With PBE0, we obtain for calcium monoaluminate (CaAl2O4) in P21/m, no. 11 a volume of 10.3 Å³ per atom. In the lab, CaAl2O4 (P21/c) shows a volume of 12.73 Å³/atom (diffraction).
With hybrid DFT (HSE06), we obtain for WCu3 in Pmm2 (remark: doubtful: it includes the strain energy of another functional's geometry) a formation energy of 0.46 eV per atom.
With SG4, we obtain for Cu2 Hf1 in P6/mmm, no. 191 (+1.5% (0001) biaxial strain) (remark: doubtful) an energy relative to the unstrained cell of 4.427 meV/atom.
With AM05, we obtain for RbCsHgTe in F-43m a lowest optical phonon at the zone centre (negative if imaginary) of 40.14 cm⁻¹.